First-principles data

Within HSE06+BSE, InGa₂AlO₆ in R3̄, rhombohedral is found to have a n(589 nm) with excitonic effects of 1.985.
Within HSE06+BSE, monoclinic hafnia in P2₁/c, monoclinic is found to have a n(589 nm) with excitonic effects of 2.212. When HfO2 (monoclinic, P21/c) is measured, the refractive index is 2.01 (film, at 550 nm, spectroscopic ellipsometry).
Within HSE06+BSE, GaScGe₂O₇ in C2, monoclinic is found to have a n(589 nm) with excitonic effects of 2.022.
AlB2N3 in P3m1 (+1% uniaxial strain along [11-20]) was studied in HSE06+BSE, where its n(589 nm) with excitonic effects equals 2.262.